Simulation summary

β-BeO was studied in DFT-LDA, where its formation enthalpy equals -3.02 eV atom⁻¹. As measured, BeO (bromellite, P63mc) has a formation enthalpy of -609.4 kJ/mol (298.15 K). Ag2GeHgS4 (I-42m, no. 121) (biaxially strained by -1% in the (001) plane) was studied in PET-OMAD-S (machine-learned potential), where its lowest Γ-point phonon frequency excluding acoustic modes (imaginary reported as negative) equals 29.90 1/cm. BaCdBO3F (P-6) (on the lattice of BaZnBO3F) was studied in HSE06+BSE, where its binding energy E_b of the lowest-energy direct exciton equals 0.709 eV, its lowest optically allowed excitonic transition energy equals 4.929 eV and its n_BSE(589 nm) equals 1.847. Within r2SCAN meta-GGA, AlGa2PSb2 (P3m1, no. 156) is found to have a lowest Γ-point phonon frequency excluding acoustic modes (imaginary reported as negative) of 44.31 1/cm, a lattice thermal conductivity at room temperature, averaged over x, y and z of 22.66 W/(m K), a lattice thermal conductivity κ_⊥ (normal to c) at room temperature of 24.36 W/(m K), a κ_L along the c axis at room temperature of 19.25 W/(m K) and an isotopically pure lattice thermal conductivity κ_pure at room temperature, averaged over x, y and z of 23.08 W/(m K). Within rMS-RPBEl, Cd3Mg2STe4 (R3m, no. 160) is found to have an average electron effective mass of 0.13 m0. Within r2SCAN meta-GGA, Al2HfPbSe6 (R-3, no. 148) (remark: doubtful) is found to have an average electron effective mass of 0.66 m0. Pd2PtZn (Pmmm, no. 47) (same cell size and shape as PtPd2Al) was studied in HSE06 hybrid DFT, where its calculated VBM–CBM gap equals 0.00 eV. Within SevenNet-0 (machine-learned potential), C2CrTi (R3m, no. 160) is found to have a C44 of 45.42 GPa, a Hill-averaged Poisson ratio of 0.379, a longitudinal acoustic velocity (polycrystalline average) of 7.963 km s⁻¹, a polycrystalline shear wave velocity of 3.517 km s⁻¹ and a Debye temperature from elastic constants of 561.3 K. B2BrI5 (Pm) was studied in PBEsol+D3(BJ), where its formation enthalpy equals -0.46 eV atom⁻¹. Within SCAN+rVV10, PtSe6SnTi (P3m1, no. 156) (biaxially strained by +1.2% in the (0001) plane) is found to have a cell volume per atom of 23.7 Å^3/atom. CaCoO6Pt (P312, no. 149) was studied in HSE06 hybrid DFT, where its cell volume per atom equals 12.1 Å^3/atom. Ga4In2PSb5 (P3m1, no. 156) was studied in BEEF-vdW, where its cell volume per atom equals 31.2 Å^3/atom. CMoNNb (P-6m2, no. 187) was studied in LAK, where its electronic density of states near the Fermi level (within about 0.2 eV) equals 0.340 states/eV per atom. HfSSe (P21/m) was studied in evGW0@r2SCAN, where its calculated VBM–CBM gap equals 1.75 eV. Sc3AlGeO8 (Cm) was studied in MACE-MPA-0+D3(BJ) (machine-learned potential), where its lowest Γ-point phonon frequency excluding acoustic modes (imaginary reported as negative) equals 97.65 1/cm. Within PBEsol+D4+SOC, FrRb3Br4 (Cmmm) is found to have a lowest Γ-point phonon frequency excluding acoustic modes (imaginary reported as negative) of 25.63 1/cm. Within r2SCAN meta-GGA, ordered Rb0.5K0.5O3 (C2/m, no. 12) is found to have a calculated VBM–CBM gap of 0.00 eV. Within GAM, Co2AlSi (P4/mmm) is found to have a net magnetization of 0.30 μB per atom. Within r2SCAN meta-GGA, Cu4Ni (I4/m, no. 87) (biaxially strained by -2.4% in the (001) plane) is found to have an out-of-plane strain normal to (001) of 3.208 %. AtCa2O6Rb (R-3, no. 148) was studied in DFT-LDA, where its average electron effective mass equals 0.68 m0. GeO3Zn (R32, no. 155) (same cell size and shape as ZnSnO3) was studied in HISS, where its calculated VBM–CBM gap equals 3.60 eV. CSi9 (Imm2, no. 44) was studied in DFT-LDA, where its cell volume per atom equals 17.4 Å^3/atom. Within DFT (PBEsol), Hf2CuAs4 (P-4m2) is found to have an intrinsic resistivity at 300 K of 14.0 μΩ·cm. Within r2SCAN meta-GGA, Y2Si2O7 (Fd-3m) is found to have a cell volume per atom of 10.1 Å^3/atom. In the lab, Y2Si2O7 (C2/m) shows a volume of 12.91 Å³/atom (100 K, diffraction). Within DFT (PBEsol), Au5Y (F-43m, no. 216) is found to have a cell volume per atom of 18.9 Å^3/atom. Ir2Si (Fm-3m, no. 225) was studied in DFT (PBEsol), where its electronic density of states near the Fermi level (within about 0.2 eV) equals 0.822 states/eV per atom, its average Fermi velocity equals 6.599 10⁵ m/s, its Voigt–Reuss–Hill shear modulus equals 73.55 GPa, its VRH-averaged elastic modulus E equals 202.7 GPa, its Hill-averaged Poisson ratio equals 0.378 and its longitudinal acoustic velocity (polycrystalline average) equals 4.892 km s⁻¹. ordered Ga0.5In0.5As (R-3m, no. 166) was studied in DFT-LDA, where its cell volume per atom equals 20.2 Å^3/atom. Within r2SCAN meta-GGA, GeO4Sr2 (I4/mmm, no. 139) is found to have a cell volume per atom of 13.0 Å^3/atom. Mg2ZnO3 (Immm) (+1.2% shear strain between [010] and [100]) was studied in rigid-ion Morse (force field), where its ΔE vs. the undeformed cell equals 0.467 meV per atom and its shear stress equals 1.331 GPa. Within DFT (PBEsol), CdHgS3SeZn2 (Amm2, no. 38) (biaxially strained by +0.75% in the (100) plane) is found to have a calculated VBM–CBM gap of 0.46 eV. Within DFT-LDA, Si-III (under an applied pressure of 1.5 GPa) is found to have a cell volume per atom of 17.5 Å^3/atom. Experiment gives Si (Ia-3) at ambient pressure a volume of 18.26 Å³/atom (diffraction). ordered Sn0.125Ge0.25Si0.625 (P-42m, no. 111) (+2% [001] uniaxial strain, lateral dimensions fixed) was studied in DFT (PBEsol) (remark: doubtful: the gap is so narrow that the bands may be crossed or inverted), where its calculated direct gap E_g,dir equals 0.120 eV.